Simulation summary

Within B3LYP, anatase-type ZrO2 (I41/amd) (+2% biaxial strain in the (001) plane) is found to have a calculated smallest direct gap of 5.905 eV. When unstrained ZrO2 (monoclinic, P21/c) is measured, the smallest direct gap is 5.3 eV (electron energy loss spectroscopy).